anatase titania (I4_1/amd), +3% biaxial strain in the (001) plane, other dimensions held by DFT-HSE06 → calculated lowest direct band-gap energy E_dir 3.797 eV; vs measured: unstrained TiO2 (anatase, I41/amd): smallest direct gap = 3.98 eV (experiment quoted from earlier work)
RbAlO2 (Fd-3m), on the lattice of CsAlO2 by DFT (LDA) → calculated lowest direct band-gap energy E_dir 3.114 eV
InSc3YN5 (R3m) by DFT-PBEsol → calculated lowest direct band-gap energy E_dir 1.215 eV
Ti2CaGeO6 (Fm-3m), at 9 GPa by DFT-PBEsol → calculated lowest direct band-gap energy E_dir 2.025 eV
Ge3HfO8 (P2/m) by DFT-r2SCAN → calculated lowest direct band-gap energy E_dir 2.252 eV
YLuCl6, sheet, +0.75% biaxial strain in its plane by DFT-r2SCAN → calculated lowest direct band-gap energy E_dir 5.737 eV
ordered ZnS0.5Se0.5 (P3m1) by PW91 → calculated lowest direct band-gap energy E_dir 1.371 eV
Zn2GeSiN4 (P2_1), +1% biaxial strain in the (001) plane by DFT (LDA) → calculated lowest direct band-gap energy E_dir 2.759 eV